Hf2NH2 (P-3m1)
functional: r2SCAN+rVV10
enthalpy of formation: -1.12 eV atom⁻¹

AgGeF5 (I-4)
functional: hybrid DFT (HSE06)
theoretical direct gap Eg^dir: 4.25 eV

Ba₄(O₂)Br₆ (No. 137)
functional: r2SCAN+rVV10
enthalpy of formation: -2.37 eV atom⁻¹

antimony trisulfide (No. 11)
functional: DFT-PBEsol
volume: 24.0 Å³/atom
experimental value: Sb2S3 (Pnma): volume = 24.41 Å³/atom (diffraction)

PtCu₂Au₇AlO₂ (No. 156)
functional: r2SCAN+rVV10
magnetization M: 0.00 Bohr magnetons per atom

DyCd2In (P4/mmm)
functional: DFT (r2SCAN)
mass density: 8.83 g/cm³
formation energy with respect to competing phases: 15 meV per atom
Fermi-level density of states: 0.63 per eV per atom

SrZn2 (P63/mmc)
functional: DFT (r2SCAN)
bandwidth of hyperbolic dispersion: 0.00 eV
chroma C*: 5
CIE L*: 85
CIELAB red–green component: -1
b* color value (+ yellow, − blue): 5
lowest principal plasma energy: 3.61 eV

LiTaWO6 (P42nm)
functional: r2SCAN, of the electrons alone, at long wavelengths
index of refraction (n): 2.343
optical birefringence: 0.032

thallium tungsten oxide TlWO₃ (No. 221), wavelength: 633, thickness: 200
functional: PBEsol, from the optical spectrum
intraband plasma energy ħω_p: 5.15 eV

barium iridium hydride Ba₂IrH₅ (No. 31)
functional: HSE06 with spin-orbit coupling
conduction-band-edge spin splitting calculated with HSE06: 46 meV
HSE06 band-gap energy (SOC included): 1.25 eV
proportion of spin along one axis at the top of the valence band (HSE06 functional): 100 %
HSE06 spin splitting at the valence band maximum: 26 meV
HSE06 Rashba coefficient αR at the VBM: 0.25 eV Å
direct–fundamental bandgap difference ΔEg in HSE06 with SOC: 0.06 eV

beryllium titanate (No. 161)
functional: DFT (r2SCAN)
remark: without LO-TO splitting
highest Γ-point phonon frequency: 899 cm-1

Zr₂NSe₂ (No. 166)
functional: DFT (r2SCAN)
mass density: 6.01 g/cm³
formation energy with respect to competing phases: 160 meV per atom
atomisation energy per atom: 5.83 eV atom⁻¹
Fermi-level density of states: 0.26 per eV per atom